Simulation summary

| Formula | Symmetry | Case | Method | Mean atomic volume [A^3/atom] | experiment |
|---|---|---|---|---|---|
| CsCl-type LaZn | - | - | DFT-r2SCAN | 26.4 | volume = 26.37 Å³/atom (diffraction) |
| CSi3 | P-4m2 | - | DFT-PBEsol | 14.6 | - |
| zinc-blende CdTe | F-43m | -2% biaxial strain in the (001) plane | DFT (LDA) | 32.2 | unstrained CdTe (F-43m): volume = 34.01 Å³/atom (diffraction) |
| NiSi3P4 | I-42m | biaxially strained by +1% in the (001) plane | DFT-r2SCAN | 17.5 | unstrained NiSi3P4 (I-42m): volume = 17.22 Å³/atom (diffraction) |
| LaIrSi3 | I4mm | -2% biaxial strain in the (001) plane | PET-OMat-S (machine-learned potential) | 17.8 | unstrained LaIrSi3 (I4mm): volume = 17.99 Å³/atom (diffraction) |
| zinc-blende CdSe | F-43m | biaxially strained by +0.8% in the (111) plane | Stillinger-Weber (force field) | 28.0 | unstrained CdSe (P63mc): volume = 28.05 Å³/atom (diffraction) |
| GaAl2PN4 | I-42m | - | PET-OMat-S (machine-learned potential) | 11.3 | - |
| ilmenite-type NaNbO3 | - | - | DFT-PBE | 13.3 | volume = 12.83 Å³/atom (diffraction) |
| L12 ScAl3 | Pm-3m | +0.8% biaxial strain in the (111) plane | DFT-PBEsol | 17.1 | - |
| Si3GeO8 | Immm | - | PET-OMAD-S (machine-learned potential) | 8.2 | - |
| AlB3N4 | P-4m2 | biaxially strained by -1.5% in the (100) plane | GFN1-xTB (tight binding) | 7.0 | - |
| Ca3BN3 | P4/mmm | - | SevenNet-l3i5 (machine-learned potential) | 14.9 | volume = 14.78 Å³/atom (diffraction) |
| CuAu-ordered GaAlAs2 | - | biaxially strained by -1.2% in the (110) plane | DFT-PBEsol | 22.7 | - |
| Zn3NSb | Pm-3m | - | LAK | 15.9 | - |
| Rb2SiF6 | Fm-3m | - | DFT-r2SCAN | 16.4 | - |
| delafossite CuLaO2 | - | - | DFT-PBEsol | 17.7 | volume = 18.10 Å³/atom (diffraction) |